B1 HfN by TPSS => calculated band-gap energy 0.00 eV; vs measured: band gap 0 eV (a metal, no gap)
Al4Sb3As (P-43m), on the lattice of Ga4Sb3As by hybrid DFT (HSE06) => calculated band-gap energy 1.38 eV
Th3Tl5 (Cmcm), (001)-plane biaxial strain: -0.5% by DFT-PBEsol => calculated band-gap energy 0.00 eV
BaHgO2 (R-3m), under uniaxial strain of +1.6% in the [1-100] direction by HSE06@PBE => calculated band-gap energy 3.83 eV
LaAgTi2O6 (P4/mmm) by DFT (r2SCAN) => calculated band-gap energy 2.23 eV
ZrMoS5 (I4mm) by DFT-PBE => calculated band-gap energy 0.00 eV
SrCaHf2O6 (P4/mmm) by DFT-PBE => calculated band-gap energy 3.71 eV
WMoAl10 (P312), under biaxial strain of +2% in the (0001) plane, other dimensions fixed by DFT-PBE => calculated band-gap energy 0.00 eV
GeO, 2D sheet by DFT (r2SCAN) => calculated band-gap energy 3.19 eV
Al2B2N3P (Cm) by RPBE => calculated band-gap energy 1.76 eV
cubic perovskite PbTiO3 by SCAN => calculated band-gap energy 2.03 eV
PtBi4 (P4/nbm), +3.6% shear strain between [110] and [001] by WC => calculated band-gap energy 0.00 eV
BiSbSeTe2 (Cm), +1.5% biaxial strain in the (001) plane by PBEsol+D3 => calculated band-gap energy 0.29 eV
Sn2ZrTiO6 (Pmm2), under uniaxial strain of +3% in the [010] direction by hybrid DFT (HSE06) => calculated band-gap energy 2.33 eV
NaNbO3 (Pna21), -1.5% biaxial strain in the (001) plane by PBE0@PBE => calculated band-gap energy 5.47 eV; vs measured: unstrained NaNbO3 (Pbcm): band gap 3.4 eV (approximate typical value)
RbAg4In6 (P-6m2), under an applied pressure of 4 GPa by SCAN => calculated band-gap energy 0.00 eV
Sn2WSiO8 (R3m) by DFT (r2SCAN) => calculated band-gap energy 2.27 eV
TaNb2MoC3 (R3m) by DFT-PBEsol => calculated band-gap energy 0.00 eV
NaBiO2 (C2/c), uniaxially strained by +1.5% along [001], zero transverse strain by DFT-PBE => calculated band-gap energy 1.17 eV
ZnHfF6 (Fm-3m), -3.6% biaxial strain in the (110) plane by DFT-PBE => calculated band-gap energy 6.00 eV
ZrSi7C8 (P3m1) by LAK => calculated band-gap energy 1.25 eV
ZrGeO4 (Cmmm) by DFT-PBE => calculated band-gap energy 1.42 eV
InGaPAs (R3m), under uniaxial strain of +1.5% in the [0001] direction by LDA (VWN) => calculated band-gap energy 0.00 eV
Na2PtH4 (I4/mmm) by HSE06@PBE => calculated band-gap energy 3.20 eV